DFT results

[r2SCAN+rVV10] K3NbS4 (Pnma): total magnetic moment per atom = 0.0 μB per atom
[r2SCAN] CaHfTeO6 (P312): total magnetic moment per atom = 0.0 μB per atom
[r2SCAN] tetragonal Cs2CaF4 (#139): total magnetic moment per atom = 0.0 μB per atom
[r2SCAN+rVV10] TiFeCoAl (F-43m): total magnetic moment per atom = 0.0 μB per atom
[r2SCAN] tetragonal Ho2InSe (#129) (remark: 4f moments left out): total magnetic moment per atom = 0.0 μB per atom
[revTPSS] trigonal La2Ga6Al (#164): total magnetic moment per atom = 0.0 μB per atom
[r2SCAN+rVV10] MgCrO4 (Cmcm): total magnetic moment per atom = 0.0 μB per atom
[r2SCAN+U+rVV10] mcconnellite (CuCrO2): total magnetic moment per atom = 0.0 μB per atom
[r2SCAN] monoclinic Sc8C2N3 (#12): total magnetic moment per atom = 0.0 μB per atom
[r2SCAN+rVV10] Cs3OBr (P63/mmc): total magnetic moment per atom = 0.0 μB per atom
[r2SCAN] L10 FeNi (P4/mmm): total magnetic moment per atom = 1.8 μB per atom; vs expt.: Fe0.5Ni0.5 (alloy, Fm-3m): saturation moment per atom = 1.65 μB (magnetisation)
[r2SCAN] hexagonal DyZnSn (#194) (remark: 4f moments left out): total magnetic moment per atom = 0.0 μB per atom
[HSE06] tetragonal TlAg16Al7B8O32 (#82): total magnetic moment per atom = 0.0 μB per atom
[r2SCANh] monoclinic HfTi12Sn3O32 (#5): total magnetic moment per atom = 0.0 μB per atom
[r2SCAN] TiNb4C4 (C2/m): total magnetic moment per atom = 0.0 μB per atom
[r2SCAN] monoclinic Rb2PaF7 (#15): total magnetic moment per atom = 0.0 μB per atom
[r2SCAN] Sc5Hf5Ge6 (Amm2): total magnetic moment per atom = 0.0 μB per atom
[r2SCAN] trigonal LuMgCuAs2 (#156): total magnetic moment per atom = 0.0 μB per atom
[r2SCAN] tetragonal Sr3Si2 (#96): total magnetic moment per atom = 0.0 μB per atom
[r2SCAN+rVV10] monoclinic Er2C2Te (#12) (remark: 4f moments left out): total magnetic moment per atom = 0.0 μB per atom
[r2SCAN] Rb2Zn3S4 (Ibam): total magnetic moment per atom = 0.0 μB per atom
[r2SCAN+rVV10] tetragonal LaThSb2Te2 (#129): total magnetic moment per atom = 0.0 μB per atom
[r2SCAN] orthorhombic ScInS3 (#70): total magnetic moment per atom = 0.0 μB per atom
[r2SCAN] trigonal Bi2Ge2S5 (#164): total magnetic moment per atom = 0.0 μB per atom
[r2SCAN+rVV10] orthorhombic GdRhTe (#62) (remark: the magnetic order is undecided): total magnetic moment per atom = 2.3 μB per atom
[HSEsol] rhombohedral CuNbO3 (#161): total magnetic moment per atom = 0.0 μB per atom
[r2SCAN+rVV10] monoclinic Bi3WO7 (#5): total magnetic moment per atom = 0.0 μB per atom
[r2SCAN+U+rVV10] orthorhombic CrO2 (#62): total magnetic moment per atom = 0.7 μB per atom; vs expt.: CrO2 (rutile, P42/mnm): saturation moment per atom = 0.67 μB (0 K)
[r2SCAN] monoclinic Sr2PdIn3 (#8): total magnetic moment per atom = 0.0 μB per atom
[r2SCAN+rVV10] trigonal Rh3Cu2Sb (#164): total magnetic moment per atom = 0.0 μB per atom
[r2SCAN] cubic Co4Al3Si (#229): total magnetic moment per atom = 0.0 μB per atom
[r2SCANh] orthorhombic Sc2Se3 (#70): total magnetic moment per atom = 0.0 μB per atom